DFT results

Calculations on La2Rh3Al (R-3m) with r²SCAN yield a modulus of rigidity (G) of 42 GPa and a Young's modulus of 112 GPa.
With r²SCAN, we obtain for a (100)-oriented gamma-calcium orthogermanate surface an IP of 4.8 eV.
Calculations on ordered Cd$_{0.5}$Zn$_{0.5}$I$_{2}$ (P$\bar{3}$m1) with HSE yield a calculated smallest valence-to-conduction band separation at the same k-point of 1.51 eV and a calculated E$_{g}$^SOC of 0.87 eV.
With r²SCAN+rVV10, we obtain for Sn$_{3}$O$_{2}$F$_{2}$ (C2/c) a crystal density of 5.83 g/cm^3, a formation energy with respect to competing phases of 37 meV/atom and a cohesive energy of the solid of 4.40 eV per atom.
With r²SCAN, we obtain for a (0001)-oriented Pd$_{2}$Ti$_{3}$C$_{2}$ surface (R$\bar{3}$m) (slab: large) a fluorine adsorption energy calculated with the r²SCAN functional of 0.15 eV.
Calculations on Ca$_{4}$BaSi$_{2}$N$_{6}$ (C2/c) with PBEsol ΔSCF, scaled to measurement yield an est. first 4f-to-5d transition energy of Ce(III) in absorption of 1.88 eV.
With r²SCAN, we obtain for Li$_{2}$Sr$_{4}$O$_{10}$ (P2$_{1}$/c) a magnetic moment per atom of 0.0 μB/atom.
Calculations on a (11$\bar{2}$0)-oriented GaFe$_{6}$ surface (R$\bar{3}$m) with r²SCAN yield a workfunction of 4.7 eV.
Calculations on YCo3GeB (P6/mmm) with r²SCAN yield a mean atomic volume of 12 Å³/atom.
With HSE, we obtain for TiCu$_{2}$Cs$_{2}$GeO$_{6}$ (P2/c) a calculated E$_{g}$ of 2.6 eV.
Calculations on Nb$_{3}$SnO$_{6}$ (P6$_{3}$) with r²SCAN yield an E$_{form}$ of -2.3 eV per atom.
With r²SCAN+rVV10, we obtain for KGaHf2O6 (Cmcm) a crystal density of 6.37 g/cm^3, a formation energy with respect to competing phases of 107 meV/atom and a cohesive energy of the solid of 6.49 eV per atom.